Calculated properties

r2SCAN meta-GGA run on GaMnCu₂Se₄ [#121] finished: mean on site force constant (Cu) = 76 N/m, mean on site force constant (Mn) = 111 N/m, mean on site force constant (Ga) = 139 N/m, mean on site force constant (Se) = 131 N/m
r2SCAN meta-GGA run on SnZnAsP [#160], at T = 300 K finished: lattice thermal conductivity (a) = 26 W/(m K), lattice thermal conductivity (b) = 26 W/(m K), lattice thermal conductivity (c) = 9.6 W/(m K); vs experimental value: SnZnAsP (alloy, I-42d): thermal conductivity = 2.3 W/(m K) (300 K, flash thermal diffusivity)
r2SCAN meta-GGA run on Ta₂Ag₂SrO₇ [#71] finished: highest phonon frequency = 913 cm-1
r2SCAN meta-GGA run on Li₂KAs [#59] finished: volume = 23 Å³ per atom